Simulation summary

r²SCAN run on Li2PtO3 (C2/m, No. 12) finished: cell parameter a = 5.194 Å, unit cell dimension b = 8.986 Å, unit-cell parameter c = 5.071 Å, mass density = 7.673 g/cm³, average nearest-neighbor distance = 2.055 Å, β angle of the conventional unit cell = 110.0 deg; vs experiment: a = 5.184 Å (on the paper's own axes)
r²SCAN run on Fr2PtH2 (I4/mmm) finished: cell parameter a = 4.519 Å, unit-cell parameter c = 13.62 Å, mass density = 7.684 g/cm³, average nearest-neighbor distance = 2.279 Å, shortest interatomic distance = 1.663 Å
r²SCAN run on Ga7N2P2As3 (P1, No. 1), O substitutional on N (site 2 of 2), 1 out of 4 finished: cell parameter a = 3.843 Å, unit cell dimension b = 6.438 Å, unit-cell parameter c = 11.10 Å, relative variation of the volume per atom = 2.126 %
HSE06 run on In2GaP2Sb (Cm, No. 8) finished: cell parameter a = 13.99 Å, unit cell dimension b = 4.198 Å, unit-cell parameter c = 5.972 Å, mass density = 5.044 g/cm³, average nearest-neighbor distance = 2.494 Å, β angle of the conventional unit cell = 114.9 deg
r²SCAN run on AuNi3Sn3 (Cm, No. 8) finished: cell parameter a = 12.05 Å, unit cell dimension b = 4.026 Å, unit-cell parameter c = 5.244 Å, mass density = 10.03 g/cm³, average nearest-neighbor distance = 2.570 Å, β angle of the conventional unit cell = 108.4 deg
r²SCAN run on In6PAs4Sb (P3m1, No. 156), Mg substitutional on In (site 4 of 6), 1 out of 18 finished: cell parameter a = 4.332 Å, unit-cell parameter c = 21.35 Å, average of the 4 shortest interatomic distances from the doping site = 2.650 Å, relative variation of the volume per atom = -0.721 %
r²SCAN run on Nb3Te4 (P6_3/m, No. 176), Ag substitutional on Nb, 1 out of 12 finished: cell parameter a = 10.88 Å, unit-cell parameter c = 3.730 Å, average of the 8 shortest interatomic distances from the doping site = 2.987 Å, relative variation of the volume per atom = 1.899 %
r²SCAN run on tetragonal AgInSe2, Lu substitutional on Ag, 1 out of 8 finished: cell parameter a = 6.176 Å, unit-cell parameter c = 12.12 Å, average of the 4 shortest interatomic distances from the doping site = 2.687 Å, relative variation of the volume per atom = 3.000 %
PBEsol run on Gd2Au2Sn (P4/mbm, No. 127) finished: cell parameter a = 7.865 Å, unit-cell parameter c = 3.765 Å
HSE06 run on KLi2As (R-3m, No. 166) finished: cell parameter a = 4.420 Å, unit-cell parameter c = 16.82 Å, mass density = 2.240 g/cm³, average nearest-neighbor distance = 2.717 Å, shortest interatomic distance = 2.574 Å
r²SCAN run on Sr3SiO (Pnma, No. 62), P substitutional on O, x_P = 25% finished: cell parameter a = 7.409 Å, unit cell dimension b = 10.46 Å, unit-cell parameter c = 7.254 Å, average of the 6 shortest interatomic distances from the doping site = 2.848 Å, relative variation of the volume per atom = 9.531 %
r²SCAN run on delta-Cr, substitutional Sc atom (12-fold site), 1 out of 32 finished: cell parameter a = 4.543 Å, average of the 12 shortest interatomic distances from the doping site = 2.634 Å, relative variation of the volume per atom = 2.286 %
r²SCAN run on CuGa5 (I4/mcm, No. 140) finished: cell parameter a = 6.373 Å, unit-cell parameter c = 9.856 Å
r²SCAN run on Cd6Zn12Se6AsTe11 (Cm, No. 8) finished: cell parameter a = 14.38 Å, unit cell dimension b = 12.67 Å, unit-cell parameter c = 12.31 Å
r²SCAN run on Sr2Cu4ZnSi3 (C222), As substituting for Si (4-fold site), 1 in 9 finished: cell parameter a = 5.949 Å, unit cell dimension b = 5.947 Å, unit-cell parameter c = 9.931 Å, average of the 4 shortest interatomic distances from the doping site = 2.523 Å, relative variation of the volume per atom = 0.584 %
r²SCAN run on AuAgCu2 (Pmmm, No. 47) finished: cell parameter a = 2.780 Å, unit cell dimension b = 3.672 Å, unit-cell parameter c = 5.669 Å, mass density = 12.39 g/cm³, average nearest-neighbor distance = 2.702 Å, shortest interatomic distance = 2.700 Å
PBEsol run on V2PtSi2 (P4/mbm), Mo substituting for V, 1 in 12 finished: cell parameter a = 6.190 Å, unit-cell parameter c = 3.472 Å, average of the 6 shortest interatomic distances from the doping site = 2.547 Å, relative variation of the volume per atom = 0.595 %
r²SCAN run on In3GaN2As2 (Cm, No. 8) finished: cell parameter a = 12.38 Å, unit cell dimension b = 3.850 Å, unit-cell parameter c = 6.743 Å, mass density = 6.195 g/cm³, average nearest-neighbor distance = 2.199 Å, β angle of the conventional unit cell = 99.13 deg
r²SCAN run on Ba4LaSn3O12 (Im-3m), Bi substituting for Sn, 1 in 6 finished: cell parameter a = 8.553 Å, average of the 6 shortest interatomic distances from the doping site = 2.095 Å, relative variation of the volume per atom = 0.572 %
HSE06 run on MgNiO3 (R-3, No. 148) finished: cell parameter a = 4.856 Å, unit-cell parameter c = 13.53 Å, mass density = 4.724 g/cm³, average nearest-neighbor distance = 1.869 Å, shortest interatomic distance = 1.840 Å
r²SCAN run on YZnIn6 (P4/mmm, No. 123), Al substitutional on In (site 1 of 2), 1 out of 24 finished: cell parameter a = 6.655 Å, unit-cell parameter c = 4.308 Å, average of the 12 shortest interatomic distances from the doping site = 3.172 Å, relative variation of the volume per atom = -1.046 %
r²SCAN run on Y8Ti (I4/mmm, No. 139) finished: cell parameter a = 10.63 Å, unit-cell parameter c = 4.937 Å, mass density = 4.519 g/cm³, average nearest-neighbor distance = 3.398 Å, shortest interatomic distance = 3.346 Å
r²SCAN run on orthorhombic Cu2ZnSiSe4, Pb substitutional on Si, 1 out of 4 finished: cell parameter a = 7.837 Å, unit cell dimension b = 6.839 Å, unit-cell parameter c = 6.512 Å, average of the 4 shortest interatomic distances from the doping site = 2.668 Å, relative variation of the volume per atom = 3.251 %
r²SCAN run on YVN2 (P63/mmc) finished: cell parameter a = 3.098 Å, unit-cell parameter c = 10.71 Å, mass density = 6.260 g/cm³, average nearest-neighbor distance = 2.195 Å, shortest interatomic distance = 2.153 Å